DFT results

NaIn2CrF6 in Fm-3m by r²SCAN => largest spin moment on one atom 2.860 μB
Hf₃Ge in Pm-3n, #223, in the unit cell of Nb₃Ge by GGA-PBE => bulk modulus 204 GPa
NiZnSn₈ in C222, #21, (100) biaxial strain, ε = -0.75% by r²SCAN (remark: doubtful) => density of states within about 0.2 eV of the Fermi level 0.467 states/eV per atom
palladium(II) selenide in P4₂/m, #84 by GGA-PBEsol => lattice constant a 6.713 Å, lattice constant c 6.912 Å, density 7.905 g/cm³, mean distance to the nearest neighbour 2.432 Å, shortest distance from Pd to another atom 2.427 Å [measured: a = 6.72, c = 6.9 Å (tetragonal), density 7.8 g/cm³]
ZrPdSi₂ in Pmn2₁, #31, [001] axis strained uniaxially by -1% by GGA-PBEsol => density of states within about 0.2 eV of the Fermi level 0.266 states/eV per atom, energy relative to the unstrained cell 1.070 meV/atom, uniaxial stress, positive in tension -2.197 GPa
merenskyite (palladium ditelluride) by PET-OMAD-S (machine-learned potential) => lowest optical phonon at the zone centre (negative if imaginary) 71.18 cm⁻¹
Pb₃Zn₃SSe₅ in P3m1, #156 by RPBE => energy of formation -0.58 eV per atom
aluminum nitride, [11-20] axis strained uniaxially by -1% by GGA-PBE => lowest optical phonon at the zone centre (negative if imaginary) 234.2 cm⁻¹
TiGeSi2O8 in P3m1 by revTPSS => calculated smallest direct gap 4.740 eV
Re2Se3Te in P3m1, on the lattice of W2Se3Te by PW91 => net moment 0.00 μB per atom
zinc oxide, (0001) plane strained biaxially by +3%, remaining dimensions unchanged by WC (remark: without LO-TO splitting) => top optical phonon 497 cm⁻¹ [measured: unstrained ZnO (P63mc): highest zone-centre phonon 551.7 cm⁻¹ (single crystal, 10 K, inelastic neutron scattering)]
ordered PbTe₀.₂₅Se₀.₇₅ in Pm-3m, #221 by PET-MAD-S 1.6 (machine-learned potential) (remark: without LO-TO splitting) => top optical phonon 83 cm⁻¹
cubic TiS2 in Fd-3m, at 6 GPa by PET-OMAD-S (machine-learned potential) (remark: without LO-TO splitting) => top optical phonon 394 cm⁻¹
PtNi₅ in Pmmm, #47 by GGA-PBE => density of states within about 0.2 eV of the Fermi level 1.638 states/eV per atom, spin polarisation near the Fermi level -75.36 %, largest spin moment on one atom 0.689 μB
RuNi₃GeSi₃ in Pm, #6 by LDA => density of states within about 0.2 eV of the Fermi level 0.237 states/eV per atom
wurtzite cadmium sulfide in P6₃mc, #186 by SevenNet-l3i5 (machine-learned potential) => elastic constant C44 13.08 GPa, Poisson's ratio (Hill average) 0.371, longitudinal speed of sound in a polycrystal 4.002 km/s, transverse speed of sound in a polycrystal 1.815 km/s, elastic Debye temperature 205.0 K [measured: C44 14.89 GPa (quoted from Bolef et al.), Poisson's ratio 0.38 (hexagonal, 293 K, polycrystal average from single-crystal data), longitudinal speed of sound 4.5 km/s (single crystal, 300 K, piezoelectrically active mode), transverse speed of sound 1.79 km/s, Debye temperature 219 K]